First-principles data

Fe13Ge3 [Pm-3m]
functional: WC
calculated electronic band gap: 0.0 eV

Nb2O5 (niobium pentoxide) [Cmmm], +0.8% uniaxial strain along [100]
functional: PBEsol
E_strained − E_unstrained: 0.585 meV per atom
applied uniaxial stress (σ > 0 for tension): 1.889 GPa

ZnMn2Te4 [Fd-3m], +1.6% biaxial strain in the (110) plane
functional: PBE
total magnetic moment per atom: 1.1 μ_B/atom

B6P (boron subphosphide) [R-3m], at 3 GPa
functional: PBE
cell volume per atom: 9 Å3/atom

Mn3S2Te [P3m1]
functional: optB86b-vdW
remark: not the ground state
DOS within ~0.2 eV of E_F: 0.527 states/eV per atom
spin polarization P close to the Fermi level: -51.30 %
max. atomic spin moment m_s: 4.310 Bohr magnetons

MnCoPt3Ni3 [P-4m2]
functional: PBEsol
total magnetic moment per atom: 0.0 μ_B/atom

Cd6SeTe5 [Cm]
functional: PBEsol
bulk elastic modulus: 43 GPa

In4GeTe7 [P-3m1]
functional: LDA
cell volume per atom: 29 Å3/atom

GaAlO3 [I4/mcm]
functional: r²SCAN
mass density: 5.134 g/cm^3
⟨d_NN⟩: 1.877 angstrom
cell length a: 5.279 angstrom
unit-cell edge length c: 6.717 angstrom
average nearest-neighbor distance at the 4-coordinate Ga site: 2.064 angstrom

CsCaVF7 [Cmcm]
functional: PBE+U
total magnetic moment per atom: 0.1 μ_B/atom

α-cadmium sulfate, -1.5% biaxial strain in the (001) plane
functional: PBE
cell length a: 6.471 angstrom
length of lattice vector b: 4.798 angstrom
unit-cell edge length c: 4.974 angstrom
mass density: 4.483 g/cm^3
⟨d_NN⟩: 1.619 angstrom
min. O–1NN distance: 1.480 angstrom
experiment: CdSO4 (Pmn21): a = 6.558, b = 4.698, c = 4.719 Å (diffraction, on the paper's own axes); unstrained CdSO4 (Pmn21): density = 4.69 g/cm³ (293 K)

rock-salt gallium nitride [Fm-3m]
functional: WC
longitudinal sound velocity v_l (polycrystalline): 8.000 km/s
transverse elastic wave velocity in the polycrystal: 4.811 km/s
θ_D from the mean sound velocity: 745.2 K
experiment: GaN (P63mc): longitudinal speed of sound = 7.799 km/s (single crystal, average of measured single-crystal elastic constants), transverse speed of sound = 4.444 km/s (single crystal, average of measured single-crystal elastic constants); GaN (wurtzite, P63mc): Debye temperature = 600 K

Ag7In5 [Imm2]
functional: PET-OMat-S (machine-learned potential)
bulk elastic modulus: 64 GPa

Mo (molybdenum) [Im-3m], at 10 GPa
functional: LDA (VWN)
calculated electronic band gap: 0.0 eV
experiment: Mo (Im-3m) at ambient pressure: band gap = 0 eV (a metal, no gap)

Sc4In3N7 [R-3m], R-3m order with 14% unlike pairs
functional: LDA
remark: doubtful: it includes the strain energy of another functional's geometry
configurational energy relative to the ordered R-3m structure containing 29% unlike pairs: -9.951 meV per atom

Li5FeNi4O10 [R-3m]
functional: PBE+U
cell length a: 2.919 angstrom
unit-cell edge length c: 71.96 angstrom

antifluorite Li2Te [Fm-3m], +1.5% uniaxial strain along [001]
functional: PBEsol+D3(BJ)
softest optical mode frequency at q = 0 (negative if unstable): 285.9 cm⁻¹

BiTaBr8 [P2/m]
functional: optB88-vdW
ΔE_f: -1.2 eV atom⁻¹

GaAlNP [P-6m2]
functional: revTPSS
calculated electronic band gap: 0.0 eV

Zr2Cu [I4/mcm]
functional: MACE-MPA-0 (machine-learned potential)
softest optical mode frequency at q = 0 (negative if unstable): 66.45 cm⁻¹

delta-AuSn
functional: MACE-MPA-0 (machine-learned potential)
Voigt–Reuss–Hill shear modulus: 14.97 GPa
aggregate Young's modulus Y (VRH): 42.04 GPa
elastic stiffness c11: 90.94 GPa
elastic stiffness c12: 71.05 GPa
elastic stiffness c13: 55.96 GPa
elastic stiffness c33: 112.5 GPa
experiment: Young's modulus = 71 GPa (δ, bulk specimen, resonance)

Pt2CuZn [Fm-3m]
functional: PBEsol
ΔE_f: -0.4 eV atom⁻¹

HfCoNiSi2 [F222], I-4m2 order
functional: PBEsol
total magnetic moment per atom: 0.1 μ_B/atom

In2AlSb3 [I-4m2], +1% biaxial strain in the (001) plane
functional: r²SCAN
calculated E_g^dir: 0.572 eV

In2SeS [Cm]
functional: LDA
remark: doubtful: it includes the strain energy of another functional's geometry
configurational energy relative to the ordered Pm structure containing 50% unlike pairs: 1.403 meV per atom

YbTiWO6 [P4mm]
functional: PBEsol
DOS within ~0.2 eV of E_F: 0.776 states/eV per atom

SnSi3 [R-3m]
functional: PBE
cell volume per atom: 24 Å3/atom

BiTaS4 [P-6m2]
functional: PBE+D3(BJ)
ΔE_f: -0.5 eV atom⁻¹

YNi2B2C (yttrium nickel borocarbide) [I4/mmm]
functional: SCAN
DOS within ~0.2 eV of E_F: 0.470 states/eV per atom

CdLaScO4 [I4mm]
functional: PBEsol
electron band mass: 0.68 m_e

ScAl2N3 [Immm]
functional: mBJ
calculated electronic band gap: 2.4 eV

WMoN2 [Imm2], +1.2% uniaxial strain along [010]
functional: PBE
d_max from N to its first coordination shell: 2.254 angstrom
mean lateral strain ε_lat: -0.353 %